Simulation summary

r²SCAN gives KCaF3 (space group Pm-3m) a unit-cell parameter a of 4.426 Å, a ρ of 2.608 g/cc, a nearest-neighbor distance averaged over all atoms of 2.396 Å and an average distance between Ca and its 6 nearest neighbours of 2.213 Å. Experimentally, KCaF3 (Pnma) has a density of 2.67 g/cm³ (single crystal, laser host, lightly Yb-doped).
PBE gives SrCl2 (space group Pnnm) a Debye temperature from elastic constants of 178.5 K. In the lab, SrCl2 (fluorite, Fm-3m) shows a Debye temperature of 235.7 K (300 K, from elastic constants, from Hill average velocities, pulse ultrasonic elastic constants).
PBEsol gives Li3Ga2 (space group R-3m) (shear strain of +1.8% between the [0001] and [11-20] directions) a mean density of states in a window of roughly ±0.2 eV centred on EF of 0.184 states/eV per atom, a direction-averaged Drude plasma frequency of 5.654 eV, an orientation-averaged ρλ product of 15.22 10⁻¹⁶ Ω m², a strain energy Es of 0.418 meV/atom and a shear stress τ of 0.516 GPa.
PBEsol gives HfSiC2 (space group P3m1) (+3% axial strain in the [1-100] direction) a unit-cell parameter a of 3.435 Å, a c lattice constant of 5.243 Å, a ρ of 7.269 g/cc, a nearest-neighbor distance averaged over all atoms of 1.947 Å, a shortest C nearest-neighbour distance of 1.850 Å and a maximum first-shell bond length around carbon of 2.227 Å.
PET-OMAD-S (machine-learned potential) gives Cd2ZnS3 (space group Imm2) (remark: without LO-TO splitting) a top zone-centre optical mode of 313 1/cm.
PBE predicts that hcp Sc (at 6 GPa) has a volume per atom of 22.5 A^3/atom. In experiments on Sc (P63/mmc) at ambient pressure, the volume is 24.81 Å³/atom (diffraction).
PBEsol gives B3P2Sb (space group Imm2) (remark: without LO-TO splitting) a top zone-centre optical mode of 791 1/cm.
PET-OMat-S (machine-learned potential) predicts that HfTi2N3 (space group I4/mmm) has an incompressibility of 257 GPa.
PET-MAD-S 1.6 (machine-learned potential) gives zinc-blende InP (space group F-43m) (+1.5% axial strain in the [001] direction) an orientation-averaged phonon thermal conductivity at 300 K of 72.56 W m-1 K-1, a κL (⊥ c, 300 K) of 70.71 W m-1 K-1, a lattice thermal conductivity parallel to c (300 K) of 76.25 W m-1 K-1 and a directionally averaged lattice thermal conductivity at 300 K without isotope scattering of 73.25 W m-1 K-1. Measurements on InP (F-43m) find a thermal conductivity of 0.68 W/(cm K) (300 K, n-type). Measurements on unstrained InP (zincblende, F-43m) find a thermal conductivity of 70 W/(m K) (298 K).
rSCAN gives rock-salt KH (cell parameters taken from RbH) (remark: doubtful) a hole effective mass (harmonic mean over directions) of 1.621 m_0.
PBEsol predicts that NbMoAlC (space group P-6m2) has a unit-cell parameter a of 3.051 Å, a c lattice constant of 13.57 Å, a ρ of 6.913 g/cc and a nearest-neighbor distance averaged over all atoms of 2.294 Å.
AM05 gives CaAl2Si2 (space group P-3m1) a volume per atom of 20.6 A^3/atom. In the lab, it shows a volume of 21.11 Å³/atom (diffraction).